Simulation summary

At the AM05 level, Ag2SrTe2 (space group P-3m1, #164) shows a volume of 28.7 Å³/atom.
According to rev-vdW-DF2, AlNH2 (space group Cm) (on the lattice of GaNH2) has a mean distance to the nearest neighbour of 1.329 Å and a mean distance from the Al site to its first shell of neighbours of 1.620 Å.
According to PET-OMat-S (machine-learned potential), BaRhAl2 (space group R-3m) (remark: without LO-TO splitting) has a highest zone-center phonon of 346 cm-1.
At the LAK level, PbAlO3 (space group P-31m, #162) (uniaxial strain ε = -1% along [11-20]) shows a computed band gap of 0.80 eV.
At the PET-OMat-S (machine-learned potential) level, Zn2HgCdMg2Te6 (space group P2, #3) shows a lowest optical phonon at the zone centre (negative if imaginary) of 11.47 cm⁻¹.
At the DFT-PBEsol level, Zn3HgBe2Te6 (space group P3m1, #156) shows an elastic constant C13 of 30.11 GPa, an elastic constant C33 of 105.6 GPa, an elastic constant C44 of 20.60 GPa, a Poisson's ratio (Hill average) of 0.295, a longitudinal speed of sound in a polycrystal of 3.704 km/s and a transverse speed of sound in a polycrystal of 1.998 km/s.
At the DFT-r2SCAN level, MgSiAs2 (space group Pna2_1, #33) shows a formation energy of -0.42 eV/atom.
At the DFT (LDA) level, InGa5PAs5 (space group Pmm2) shows a computed smallest direct gap of 0.338 eV.
According to vdW-DF-cx, AgSeO3 (space group P-1, #2) (remark: doubtful: the gap is so narrow that the bands may be crossed or inverted) has a computed band gap of 0.08 eV.
At the PET-OMat-S+D3(BJ) (machine-learned potential) level, Ga2IBr (space group C2/m, #12) shows a shear modulus (Hill average) of 7.09 GPa, a Young's modulus (Hill average) of 18.15 GPa and a Poisson's ratio (Hill average) of 0.280.
According to DFT-HSE06, Ru2HfZr (space group Fm-3m, #225) has a density of states within about 0.2 eV of the Fermi level of 0.158 states/eV per atom and a mean Fermi velocity of 4.102 10⁵ m/s.
At the mBEEF level, Ag3CdPt6 (space group Pm, #6) ((010)-plane biaxial strain: +0.75%) shows a computed band gap of 0.00 eV.
According to PET-OMAD-S+D3(BJ) (machine-learned potential), BiLaBa2O6 (space group C2/m, #12) (uniaxial strain ε = -3% along [010]) has a volume of 16.4 Å³/atom.
At the PET-MAD-S 1.6 (machine-learned potential) level, NbTa2CN2 (space group Cm, #8) (remark: without LO-TO splitting) shows a highest zone-center phonon of 655 cm-1.
As measured, unstrained GaN (F-43m) has a highest zone-centre phonon of 552 cm⁻¹. According to DFT-r2SCAN, beta-GaN (uniaxial strain ε = +0.75% along [111]) (remark: without LO-TO splitting) has a highest zone-center phonon of 547 cm-1.
According to DFT-r2SCAN, MgRb2GeTe4 (space group I-42m, #121) (+1.6% biaxial strain in (100), no Poisson relaxation) has an energy relative to the unstrained cell of 2.651 meV/atom and a mean in-plane stress, positive in tension of 0.717 GPa.